Computed values

- Ba4GeAs4 [P42/nmc]: r2SCAN+rVV10 V/N 33 Å3/atom; vs expt.: Ba4GeAs4 (P-43n): volume 33.56 Å³/atom (diffraction)